crystal & symmetry & case & theory & remark & result & expt. \\
\hline
Nb$_3$CrC$_2$ & Cm & - & DFT (PBEsol) & - & volume per atom 12.8 A^3/atom & - \\
BaSrPd4P4 & C2/m & - & DFT (PBEsol) & - & electronic DOS in a window of about ±0.2 eV centered on the Fermi energy 0.393 states/eV per atom & - \\
TiMo$_7$ & C2/m & - & MACE-MPA-0 (machine-learned potential) & - & volume per atom 15.8 A^3/atom & - \\
NiCuSn8 & C222 & - & SevenNet-l3i5 (machine-learned potential) & - & frequency of the lowest Γ-point optical mode (negative values denote imaginary frequencies) 31.43 cm-1 & - \\
Pb$_3$CdSn$_2$Te$_6$ & Amm2 & - & DFT (PBE) & doubtful & electronic DOS in a window of about ±0.4 eV centered on the Fermi energy 0.108 states/eV per atom & - \\
ZrCu$_2$Au & Fm$\bar{3}$m & - & SCAN & - & electronic DOS in a window of about ±0.2 eV centered on the Fermi energy 0.459 states/eV per atom; average Fermi velocity 5.260 10⁵ m/s & - \\
RbNaO & P4/nmm & - & DFT-LDA & - & volume per atom 20.6 A^3/atom & - \\
HfSnGe$_2$O$_8$ & Cm & - & DFT (PBE) & - & effective mass of electrons 0.34 m₀ & - \\
trigonal selenium & - & under biaxial strain of +0.8% in the (0001) plane & DFT-LDA & - & volume per atom 23.3 A^3/atom & unstrained Se (P3121): volume = 26.10 Å³/atom (diffraction) \\
LiRuY2 & Fm-3m & - & MS2 & - & volume per atom 20.8 A^3/atom & - \\
WMoSe2Te2 & P-6m2 & +1% biaxial strain in the (0001) plane & GLLB-SC & - & computed lowest direct bandgap 0.914 eV & - \\
Ga$_3$PAs$_2$ & Cc & - & GFN1-xTB (tight binding) & - & ΔE relative to the Imm2 configuration -0.194 meV per atom & - \\